Calculated properties

compound	space group	system	theory	result	experiment
NbPt	Pnma	-	r²SCAN	DOS near EF (about ±0.4 eV) 0.670 states/eV per atom; arithmetic mean of the Voigt and Reuss shear moduli 72.52 GPa; Young's modulus (Voigt–Reuss–Hill average) 197.2 GPa; Voigt-Reuss-Hill Poisson ratio ν_VRH 0.360; polycrystalline longitudinal elastic wave velocity vl 4.793 km s⁻¹; shear sound speed (polycrystalline) 2.242 km s⁻¹	-
rhombohedral La₂CF₂	R3̄m	-	SevenNet-l3i5+D3(BJ) (machine-learned potential)	mean atomic volume 18.9 Å3/atom	-
Se	C2221	+1% uniaxial strain along [100], other dimensions held	CAM-B3LYP	theoretical lowest direct band-gap energy E_dir 4.794 eV	unstrained Se (P3221): smallest direct gap 1.95 eV (at an unstated temperature)
monoclinic C₅H₅ClIN	P2₁/m	uniaxial [001] strain of -2.25%	HSE06+D3	mean atomic volume 14.4 Å3/atom	unstrained C5H5ClIN (P21/m): volume 14.63 Å³/atom (295 K, diffraction)